## Br6 Cs2 Mg1 Pb1 (#123)
PET-OMat-S (machine-learned potential) results
volume: 38.3 Å³/atom

## cubic perovskite CsHgF₃ (#221), biaxial ε∥ = +2%, (001) plane
DFT (PBE) results
energy relative to the unstrained cell: 3.954 meV/atom
mean in-plane stress, positive in tension: 1.523 GPa

## Al7 Co4 Cu3 (#156), +0.8% uniaxial strain parallel to [112̄0]
DFT (PBE) results
net magnetic moment: 0.22 μB/atom

## Cr1 Hf1 N4 Ti2 (#10), biaxial ε∥ = +1.6%, (001) plane
DFT-LDA results
density of states within about 0.2 eV of the Fermi level: 0.442 states/eV per atom
spin polarisation near the Fermi level: -14.45 %
largest spin moment on one atom: 1.345 μB
energy relative to the unstrained cell: 8.069 meV/atom
mean in-plane stress, positive in tension: 8.548 GPa

## Fe2 Rb1 S3 (#63), -0.8% uniaxial strain parallel to [100]
DFT (PBE) results
lattice constant a: 9.104 Å
lattice constant b: 11.62 Å
lattice constant c: 5.177 Å
density: 3.557 g/cm³
mean distance to the nearest neighbour: 2.356 Å
shortest distance from S to its first shell of neighbours: 2.133 Å
experiment: Fe2 Rb1 S3 (Cmcm): a = 9.22, b = 11.243, c = 5.445 Å (diffraction, on the paper's own axes)

## B1 Ga2 In1 Sb4 (#156)
r2SCAN meta-GGA results
remark: doubtful
density of states within about 0.2 eV of the Fermi level: 0.075 states/eV per atom

## Na1 Pt4 Sb2 (#166)
PET-OMAD-S (machine-learned potential) results
elastic constant C44: 19.19 GPa
Poisson's ratio (Hill average): 0.386
longitudinal speed of sound in a polycrystal: 2.600 km/s
transverse speed of sound in a polycrystal: 1.121 km/s
elastic Debye temperature: 140.1 K

## Cl1 I1 In2 (#38), biaxial ε∥ = +2.4%, (001) plane
rVV10 results
hole mass (harmonic mean over directions): 0.364 m_e
energy relative to the unstrained cell: 4.300 meV/atom
mean in-plane stress, positive in tension: 0.812 GPa

## As2 Ba2 C1 Sc2 (#187)
DFT (PBE) results
remark: doubtful
density of states within about 0.2 eV of the Fermi level: 0.446 states/eV per atom

## Mo1 O9 W2 (#164)
DFT (PBEsol) results
remark: doubtful: the gap is so narrow that the bands may be inverted
mean electron effective mass: 0.21 m_e

## Ge3 O8 Sn1 (#65), +2.4% strain along the [010] axis, no transverse cell relaxation
PBE+D3 results
mean electron effective mass: 0.20 m_e

## Ga2 In1 N4 Sc1 (#6), +4.5% uniaxial strain parallel to [100]
HSE06 hybrid DFT results
computed smallest direct gap: 2.290 eV

## Si8CGe7 (C2), -0.75% biaxial strain in the (001) plane
r2SCAN meta-GGA results
lattice constant a: 11.93 Å
lattice constant b: 5.348 Å
lattice constant c: 10.81 Å
density: 4.004 g/cm³
mean distance to the nearest neighbour: 2.234 Å
shortest distance from Si to its first shell of neighbours: 1.967 Å

## Li2MgBi (P4/mmm)
DFT (PBE) results
elastic Debye temperature: 265.6 K

## Ge1 Mg2 O6 Si1 (#146), biaxial ε∥ = -1%, (0001) plane
DFT (PBEsol) results
lattice constant a: 4.813 Å
lattice constant c: 13.73 Å
density: 4.437 g/cm³
mean distance to the nearest neighbour: 1.844 Å
shortest distance from Si to its first shell of neighbours: 1.768 Å
longest distance from Si to its first shell of neighbours: 1.837 Å

## Cd2 Hg1 Mg2 Te5 (#160)
PET-MAD-S 1.6 (machine-learned potential) results
shear modulus (Hill average): 10.05 GPa
Young's modulus (Hill average): 27.64 GPa
elastic constant C11: 53.50 GPa
elastic constant C12: 29.88 GPa
elastic constant C13: 26.09 GPa
elastic constant C33: 59.17 GPa

## Co1 Ni1 Si4 (#123), ε_biax = +2% in the (001) plane, all other strains zero
DFT (PBEsol) results
density of states within about 0.2 eV of the Fermi level: 0.197 states/eV per atom
energy relative to the unstrained cell: 12.16 meV/atom
mean in-plane stress, positive in tension: 7.235 GPa

## Br2 Cd1 O2 Zr1 (#99), using the PbZrO₂Br₂ cell parameters
DFT-LDA results
remark: doubtful
hole mass (harmonic mean over directions): 1.660 m_e

## In2 La1 O6 Y1 (#156), at a pressure of 6 GPa
mBJ results
mean electron effective mass: 0.48 m_e

## PbBr2, sheet
revPBE results
mean in-plane Young's modulus of the sheet: 14.62 N/m

## Al3 As1 N4 (#215)
DFT-LDA results
density of states within about 0.2 eV of the Fermi level: 0.245 states/eV per atom

## Ba2 O6 Ti1 Zr1 (#99)
DFT (PBE) results
volume: 14.2 Å³/atom

## Mn6 N2 Na1 Zn1 (#123)
DFT-LDA results
volume: 10.6 Å³/atom

## C3 Ge4 Pb1 (#156)
PET-OMAD-S (machine-learned potential) results
volume: 16.1 Å³/atom